First-principles data

HfZr2N3 (space group P-6m2) / RPBE / electronic density of states near the Fermi level (within about 0.4 eV) 0.253 states/eV per atom
monoclinic CoAuNi₂Si₄ (space group No. 6) / DFT-r2SCAN / atomic volume 12.9 A^3/atom
Ag3Sn (space group Pm-3m) / DFT-PBE / elastic stiffness constant C44 25.27 GPa / ħω_p (directional average) 7.768 eV / direction-averaged ρλ 9.694 10⁻¹⁶ Ω m² / Poisson's ratio from the Hill-averaged bulk and shear moduli 0.381 / polycrystalline longitudinal elastic wave velocity vl 3.353 km s⁻¹ / transverse sound velocity vt of the polycrystalline aggregate 1.469 km s⁻¹
stishovite (SiO₂) (space group No. 136) / GW (G₀W₀@PBE) / calculated electronic band gap 8.37 eV [expt.: optical gap = 8.75 eV (single crystal, 290 K, optical absorption threshold)]
cubic Te (space group No. 221) / DFT-r2SCAN / atomic volume 32.2 A^3/atom [expt.: Te (P3221): volume = 33.77 Å³/atom (diffraction)]
B1 InN / revPBE (remark: doubtful: the gap is so narrow that the bands may be crossed or inverted) / calculated electronic band gap 0.10 eV [expt.: InN (P63mc): band gap = 0.7 eV (photoluminescence)]
tetragonal WRhCo₂ (space group No. 123) / DFT-PBEsol / electronic density of states near the Fermi level (within about 0.2 eV) 0.726 states/eV per atom / mean carrier speed at the Fermi energy 2.743 10⁵ m/s / spin polarisation in the vicinity of the Fermi level -4.84 % / maximum spin magnetic moment on a single atom 0.285 Bohr magnetons
tetragonal Cu₄InAu₃Sn₄ (space group No. 99), -0.8% (001) biaxial strain / DFT-PBE / strain component in the direction normal to (001) 0.720 %
orthorhombic PdAg₇ (space group No. 25) / DFT-PBE / electronic density of states near the Fermi level (within about 0.2 eV) 0.288 states/eV per atom
tetragonal SnSi₂Ge₃ (space group No. 119) / MACE-MPA-0 (machine-learned potential) / lowest optical phonon frequency at Γ (imaginary shown as negative) 68.20 1/cm
CsCl-type VMn, under +3.6% shear between [001] and [110] / WC (remark: doubtful) / electronic density of states near the Fermi level (within about 0.2 eV) 0.363 states/eV per atom
gamma-Si₃N₄, at a pressure of 6 GPa / DFT-r2SCAN / CBM effective mass 0.38 m_0 [expt.: Si3N4 (amorphous): electron mass = 0.5 m_e (film, approximate value)]
rhombohedral Tl₂Cr₃TaO₈ (space group No. 166) / PBE+U / a 6.649 angstrom / length of lattice vector c 15.39 angstrom
rock-salt AgF (space group Fm-3m) / PW91 / atomic volume 15.7 A^3/atom [expt.: volume = 14.89 Å³/atom (diffraction)]
tetragonal MnNb₂O₆ (space group No. 136) / DFT-PBE / net magnetization 0.56 μ_B/atom
orthorhombic B₃N₂P (space group No. 44), under uniaxial strain of +0.8% in the [100] direction / PET-OMAD-S (machine-learned potential) / atomic volume 7.7 A^3/atom